First-principles data

| crystal | space group | system | experimental value | functional | result |
|---|---|---|---|---|---|
| ZnAs2 | I41/amd | - | ZnAs2 (P21/c): volume 23.29 Å³/atom (diffraction) | r2SCAN+rVV10 | V/N 22.4 A^3/atom |
| CaGeN2 | I-42d | - | - | G₀W₀@HSE06 | lowest direct HSE06+G0W0 bandgap 4.59 eV; minimum direct gap minus fundamental gap (G0W0 on HSE06) 0.00 eV |
| Cu2CaO2 | I41/amd | - | - | HSE | calculated smallest direct band-gap energy E_g,dir 2.68 eV |
| Sn4AuCs3 | Pmmn | - | - | r²SCAN | magnetic moment 0.00 Bohr magnetons per atom |
| OsMn3Ta4 | Pmmm | - | - | r²SCAN | shear modulus G 138 GPa; modulus of elasticity 353 GPa |
| TiSi2-type titanium digermanide | - | - | - | GGA-PBEsol | magnetic moment 0.00 Bohr magnetons per atom |
| SnZr | Fm-3m | - | - | r2SCAN+rVV10 | V/N 24.7 A^3/atom |
| Cu2FeO5B ludwigite | - | - | - | r2SCAN+U | bulk modulus B_0 152 GPa |
| CdLi2GeSe4 | I-4 | - | - | r²SCAN | shear modulus G 15 GPa; modulus of elasticity 39 GPa |
| RuPS | P213 | - | - | r2SCAN+rVV10 | magnetic moment 0.24 Bohr magnetons per atom |
| Pt3Co3Ti2 | Pmmm | - | - | r²SCAN | shear modulus G 119 GPa; modulus of elasticity 301 GPa |
| LaIr2Si2 | P4/nmm | - | - | r²SCAN | shear modulus G 70 GPa; modulus of elasticity 186 GPa |
| Rh3Ni | I4/mmm | double counting: fixed, bands: r2scan, kelvin: 600 | - | r2SCAN+DMFT at 600 K with a fixed double counting, paramagnetic | DMFT spectral gap in the paramagnetic state 0.0 eV; correlation-induced mass enhancement calculated with DMFT 1.40 |
| Ga2Y4O9 | P21/c | - | - | r²SCAN | mass per unit volume 5.05 g/cm^3; decomposition energy (negative if stable) 29 meV/atom; atomization energy per atom 6.46 eV/atom |
| Sr5P2O2 | P4/mmm | - | - | HSE | calculated electronic band gap 1.79 eV |
| MoTiGe | Pnma | - | - | r²SCAN | magnetic moment 0.00 Bohr magnetons per atom |